DFT results

Compound & Space group & System & experiment & Functional & Result \\
\hline
CdYbLi & P-6m2, No. 187 & -3% strain applied along the [11-20] axis & - & r2SCAN & average transverse strain 1.084 % \\
Zr3NbAl2C2 & P3m1 & - & - & HSE06 & bulk modulus B_0 148 GPa \\
Ag3Mn3VSe8 & R-3m & - & - & PBEsol & isotropic aggregate V_S 1.694 km/s; Debye temperature from elastic constants 210.2 K \\
OsMnSi2 & P21, No. 4 & at 3 GPa & - & PBEsol & mean atomic volume 12.1 Å3/atom \\
Au2RbPSe4 & I222, No. 23 & +0.75% isotropic strain within the (001) plane & - & DD-r²SCANH+SOC & calculated band-gap energy 2.71 eV \\
Mg2Co2Pb & P4/mbm & - & - & r2SCAN & electronic density of states near the Fermi level (within about 0.2 eV) 0.702 states/eV per atom; DOS spin polarization near E_F -42.67 %; largest atomic spin magnetic moment 1.621 μB \\
Co8NiAg & P3m1 & +1% biaxial strain in the (11-20) plane & - & r2SCAN & electronic density of states near the Fermi level (within about 0.2 eV) 0.612 states/eV per atom; DOS spin polarization near E_F -58.05 %; largest atomic spin magnetic moment 1.866 μB \\
Ru4WTa5 & P4/mmm, No. 123 & - & - & r²SCAN+SOC & electronic density of states near the Fermi level (within about 0.2 eV) 0.936 states/eV per atom \\
B-tantalum pentoxide & - & - & Ta2O5 (Pmmm): volume 12.73 Å³/atom (diffraction) & TM & mean atomic volume 12.0 Å3/atom \\
C18H10Cl2O2S2 & P-1 & - & optical gap 2.08 eV (295 K, optical spectroscopy) & HSE06+D3(BJ) & calculated E_g^dir 2.018 eV \\
zinc hexafluorozirconate (ZnZrF6) & P-31c, No. 163 & - & - & HSE06+BSE & E_B of the lowest-lying direct exciton 2.116 eV; energy of the lowest optically active exciton 6.233 eV; RI at 589 nm (incl. excitons) 1.584 \\
CuCoLa2Mg & P4/mmm, No. 123 & in the unit cell of MgLa2CoAg & - & PBEsol & electronic density of states near the Fermi level (within about 0.2 eV) 0.675 states/eV per atom; largest atomic spin magnetic moment 0.000 μB \\